First-principles data

r2SCAN+D3(BJ) predicts that C3H5NTe2 in #2 (pressurized to 1 GPa) (remark: doubtful) has a directional harmonic mean hole mass ⟨1/mh*⟩⁻¹ of 1.376 mₑ. PBEsol predicts that In5N2Sb3 in #44 (pressurized to 2 GPa) has a N(E) within ~0.2 eV of EF of 0.269 states/eV per atom. PBEsol gives CsInSe in P4/nmm a V/N of 36.4 A^3/atom. Experimentally, unstrained CeRu2As2 (I4/mmm) has a saturation moment per atom of 0.234 μB (powder, in a saturating field, along c, 2 K, high-field magnetisation along the easy axis). LDA gives CeRu2As2 in #139 (under biaxial strain of +2% in the (001) plane) a magnetic moment of 0.09 μB/atom. LDA predicts that MgScBi in #129 (remark: doubtful: it includes the strain energy of another functional's geometry) has a formation energy per atom of -0.45 eV atom⁻¹. r²SCAN predicts that Ba2LaRuO6 in #148 (ε = +3% along [0001], all other strain components zero) has a magnetic moment of 0.30 μB/atom. HSE06 gives Sr2CoGe in R3m (-1% uniaxial strain along [0001]) a computed VBM–CBM gap of 0.00 eV. PET-OMat-S (machine-learned potential) gives Cu2CdGeTe4 in I-42m a V/N of 29.5 A^3/atom. HSE06 gives Mg7S2Se2Te3 in #160 (under biaxial strain of -2.25% in the (11-20) plane) a V/N of 27.4 A^3/atom. HSE06 gives Ge4SPoTe2 in #42 (under biaxial strain of +0.8% in the (001) plane) (remark: doubtful: the cell may not be fully relaxed) a computed VBM–CBM gap of 0.50 eV. SevenNet-0 (machine-learned potential) predicts that CaAuO2 in Cmmm (remark: without LO-TO splitting) has a highest optical phonon frequency at Γ of 524 cm-1. PBEsol gives BaSrIr2O6 in #156 a V/N of 14.3 A^3/atom. SevenNet-0 (machine-learned potential) predicts that Ti4InGa in C2/m (remark: doubtful: it relaxed to a cell whose proportions differ from the given one's by over 8%) has a compression modulus of 103 GPa. vdW-DF3-opt1 gives Rb2NbBr2I4 in #12 (uniaxially strained by +1% along [100]) a computed VBM–CBM gap of 0.00 eV. BEEF-vdW gives Fe2NiB in #82 a N(E) within ~0.4 eV of EF of 0.837 states/eV per atom, a spin polarization ratio near the Fermi energy of -42.86 % and a largest atomic spin magnetic moment of 2.319 Bohr magnetons. PET-MAD-S 1.6 (machine-learned potential) predicts that In2Al5As6Sb in #160 has a formation energy per atom of -0.47 eV atom⁻¹.